{"compound": "RuBi3Sr2O12", "space_group": "C2/m, No. 12", "method": "r²SCAN", "volume [Å³/atom]": 15}
{"compound": "Ni2LaNO5", "space_group": "P1, No. 1", "method": "r2SCAN+U", "volume [Å³/atom]": 13}
{"compound": "Zr4Ca3As3", "space_group": "I4/mmm, No. 139", "method": "r²SCAN", "volume [Å³/atom]": 23}
{"compound": "Mn3CdSe4", "space_group": "Pmma, No. 51", "method": "HSE06", "volume [Å³/atom]": 21}
{"compound": "Al2GeSb2", "space_group": "Imm2", "method": "r2SCAN+rVV10", "volume [Å³/atom]": 28}
{"compound": "LaSbO4", "space_group": "P2_1/c, No. 14", "method": "r2SCAN+rVV10", "volume [Å³/atom]": 15}
{"compound": "ZrBi2CaS6", "space_group": "C2, No. 5", "method": "r²SCAN", "volume [Å³/atom]": 27}
{"compound": "AuSbTe3", "space_group": "R-3m, No. 166", "method": "r2SCAN+rVV10", "volume [Å³/atom]": 28}
{"compound": "InTlCaSb2", "space_group": "R-3m, No. 166", "method": "r2SCAN+rVV10", "volume [Å³/atom]": 33}
{"compound": "Zn2CaO3", "space_group": "Pmn2_1, No. 31", "method": "r²SCAN", "volume [Å³/atom]": 13}
{"compound": "Bi2Cu3O6", "space_group": "R-3m", "method": "r2SCAN+U+rVV10", "volume [Å³/atom]": 15}
{"compound": "Sc3Fe2", "space_group": "P4132", "method": "r²SCAN", "volume [Å³/atom]": 18}
{"compound": "Rh5As4P", "space_group": "P21/c", "method": "r2SCAN+rVV10", "volume [Å³/atom]": 16}
{"compound": "VSnAs2", "space_group": "P63/mmc", "method": "r2SCAN+rVV10", "volume [Å³/atom]": 20}
{"compound": "SnBa2O3", "space_group": "P-3m1, No. 164", "method": "r²SCAN", "volume [Å³/atom]": 21}
{"compound": "TaNbW2S8", "space_group": "Pmm2", "method": "r2SCAN+D4", "volume [Å³/atom]": 19}
{"compound": "MgSr2GeP3", "space_group": "P2_1/c, No. 14", "system": "spin polarization neglected", "method": "r²SCAN", "volume [Å³/atom]": 25}
{"compound": "wurtzite AlAs", "space_group": "P63mc", "experimental value": "AlAs (F-43m): volume 22.67 Å³/atom (diffraction)", "method": "r²SCAN", "volume [Å³/atom]": 23}
{"compound": "ZrYO2N", "space_group": "Ibca, No. 73", "method": "r²SCAN", "volume [Å³/atom]": 14}
{"compound": "V3CrO7", "space_group": "P-1, No. 2", "method": "r2SCAN+U", "volume [Å³/atom]": 10}
{"compound": "NbTi2Zr", "space_group": "P6/mmm, No. 191", "method": "r²SCAN", "volume [Å³/atom]": 19}
{"compound": "CuNb5B3", "space_group": "P4/mbm, No. 127", "method": "r²SCAN", "volume [Å³/atom]": 13}
{"compound": "Ti5As2", "space_group": "P2_1/m, No. 11", "method": "r2SCAN+rVV10", "volume [Å³/atom]": 16}
{"compound": "SrCaLu2O5", "space_group": "Cmcm", "method": "r²SCAN", "volume [Å³/atom]": 14}
{"compound": "Au3Pd4V2", "space_group": "Immm, No. 71", "method": "r²SCAN", "volume [Å³/atom]": 16}
{"compound": "AlBeAsTe", "space_group": "P3m1, No. 156", "method": "r2SCAN+rVV10", "volume [Å³/atom]": 23}
{"compound": "RhVS4", "space_group": "P1", "method": "r2SCAN+rVV10", "volume [Å³/atom]": 17}
{"compound": "GaNi6Mn2Ge", "space_group": "R-3m, No. 166", "method": "revTPSS", "volume [Å³/atom]": 11}
{"compound": "Mn2Mg3N4", "space_group": "P4_2/n, No. 86", "method": "r²SCAN", "volume [Å³/atom]": 10}
{"compound": "PdLa2S5", "space_group": "Pbam, No. 55", "method": "r2SCAN+rVV10", "volume [Å³/atom]": 21}
{"compound": "Ba3MgO4", "space_group": "Pmmm", "method": "r²SCAN", "volume [Å³/atom]": 19}
{"compound": "MnGeTe3", "space_group": "C2/m, No. 12", "method": "r²SCAN", "volume [Å³/atom]": 30}